Calculated properties

We ran r2SCAN-L on Ni2SrSi2N in I4/mmm (+3% uniaxial deformation along [100]) and found that its volume per atom is 14.8 Å3/atom.
We ran HSE06 hybrid DFT on chalcopyrite ZnSnAs2 in I-42d (-1.6% uniaxial strain along [001]) and found that its unit-cell parameter a is 5.916 angstrom, its unit cell dimension c is 11.60 angstrom, its mass per unit volume is 5.462 g/cm3, its average nearest-neighbour interatomic distance is 2.514 angstrom, its shortest bond length from As to its first coordination sphere is 2.481 angstrom and its d_max from As to its first coordination shell is 2.613 angstrom. In experiments on unstrained ZnSnAs2 (I-42d), the density is 5.53 g/cm³ (298 K, pycnometry). In experiments on unstrained ZnSnAs2 (chalcopyrite, I-42d), a = 5.851, c = 11.704 Å (298 K).
We ran HSE06 hybrid DFT on InAgAu4 in C2/m (-1.6% uniaxial deformation along [001]) and found that its near-Fermi-level density of states (DOS, window half-width ≈ 0.2 eV) is 0.267 states/eV per atom, its strain energy is 1.509 meV atom⁻¹ and its tension-positive uniaxial stress is -1.245 GPa.
We ran optPBE-vdW on Cu4Sn2Se3STe2 in P1 and found that its enthalpy of formation is -0.23 eV atom⁻¹.
We ran DFT (PBEsol) on GaY2Si2 in Immm and found that its calculated Eg is 0.00 eV.
We ran rVV10 on La2Sr3O6 in I4/mmm and found that its me* is 0.39 m₀.
When SnZrHf2Se4S4 in C2/m is calculated with r2SCAN+rVV10, the volume per atom is 24.3 Å3/atom.
We ran MACE-MPA-0 (machine-learned potential) on wurtzite CdO (uniaxial [1-100] strain of +2%, laterally clamped) (remark: without LO-TO splitting) and found that its highest phonon wavenumber at q = 0 (without LO–TO splitting) is 405 cm⁻¹. In the lab, unstrained CdO (rocksalt, Fm-3m) shows a highest zone-centre phonon of 262 cm⁻¹ (infrared measurements).